We ran DFT-PBE on trigonal ordered AlP0.5As0.5 (P3m1, no. 156) and found that its volume is 22.2 Å³ per atom.

When the (1 0 0) orthorhombic ordered TiSe0.5S0.5 surface (Imm2, no. 44) (t_film = 9.9 Å) is calculated with DFT-PBEsol, the work function is 3.71 eV.

We ran DFT (LDA) on the Cl_Te defect in cubic palladium telluride PdTe2 (Pa-3, no. 205) (1 in every 16 substituted) and found that its calculated gap between filled and empty levels is 0.000 eV.

When the (001) surface of anatase HfO2 (I41/amd) (13.2 Å film) is calculated with PW91, the calculated smallest direct gap is 3.589 eV. As measured, bulk HfO2 (phase not stated) has a smallest direct gap of 5.9 eV.

We ran DFT (LDA) on a sheet of CdCl2 (R-3m) (1 layer) and found that its calculated band gap is 3.74 eV. Experiment gives bulk CdCl2 (R-3m) a band gap of 6.4 eV (single crystal, near-normal-incidence reflectance).

We ran DFT-PBE on the neutral Vac_H defect in alpha-CsHF2 (periodic cell with 32 atoms) and found that its mean outward shift of the defect site's first shell of neighbours is -0.143 Å and its largest shift of a host atom is 0.143 Å.

When an isolated sheet of hexagonal tungsten sulfide WS2 (P63/mmc, no. 194) (layer number N = 1) is calculated with rVV10, the hole mass (harmonic mean over directions) is 0.429 m_e.

When monoclinic Rh-Cu-Al compound Rh2Cu3Al5 (Cm, no. 8) is calculated with MACE-MPA-0 (machine-learned potential), the volume is 14.5 Å³ per atom.

We ran DFT-PBE on the (0 1 0) orthorhombic NiCoGeSi surface (Pmc21, no. 26) (t_film = 11.8 Å) and found that its surface energy is 1.91 J/m².

We ran HSE06@PBE on an isolated sheet of rhombohedral Sb2S3 (R-3m, no. 166) (number of layers: 2) and found that its electron affinity is 4.94 eV.

When the (1 1 0) cubic Mg-Ag-La compound MgAg2La surface (Fm-3m, no. 225) (t_film = 5.0 Å) is calculated with DFT-PBEsol, the work function is 2.82 eV.

We ran DFT-r2SCAN on Mg4Ti2SiGeO12 (R3) and found that its hole mass (harmonic mean over directions) is 1.638 m_e.